Crystal  Symmetry  Theory  V/N [Å3/atom]  measured
Zn₅Er  No. 194  r2SCAN meta-GGA  16  volume = 17.28 Å³/atom (diffraction)